Cd4Hg2Se2TeS3 (No. 5)
functional: Stillinger-Weber (force field)
volume: 27 Å³/atom

Ca2V2O7 (No. 2), uniaxial strain ε = -1.5% along [010]
functional: PET-OMat-S (machine-learned potential)
volume: 14 Å³/atom

Hf2MoIn (No. 123)
functional: rSCAN
volume: 20 Å³/atom

La2AgCuSi2 (P-6m2)
functional: GGA-PBEsol
volume: 22 Å³/atom

Sc6Sn2O (No. 164)
functional: MACE-MPA-0 (machine-learned potential)
volume: 20 Å³/atom

SnGe (No. 51)
functional: WC
volume: 29 Å³/atom

SnGeS4 (No. 82), (100)-plane biaxial strain: +3%
functional: sX-LDA
volume: 25 Å³/atom

Cd4HgSSe4 (No. 160)
functional: r2SCAN meta-GGA
volume: 28 Å³/atom

Pb4GeSe3Te2 (No. 160)
functional: PET-OMat-S (machine-learned potential)
volume: 31 Å³/atom

Sr2HgO2Br2 (No. 12)
functional: WC
volume: 23 Å³/atom

CaAgRhH6 (F-43m), -0.75% uniaxial strain along [001]
functional: vdW-DF2
volume: 10 Å³/atom

Ti2TaSi2 (No. 127)
functional: r2SCAN meta-GGA
volume: 15 Å³/atom

Ga2BAs2Sb (Imm2)
functional: r2SCAN meta-GGA
volume: 21 Å³/atom

ZrTaAl (No. 74)
functional: DFT-LDA
volume: 18 Å³/atom

SiC (No. 65)
functional: PET-OMAD-S+D3(BJ) (machine-learned potential)
volume: 14 Å³/atom
experiment: SiC (24-layer polytype, R3m): volume = 10.37 Å³/atom (diffraction)

VMo5 (No. 65)
functional: HSE06 hybrid DFT
volume: 15 Å³/atom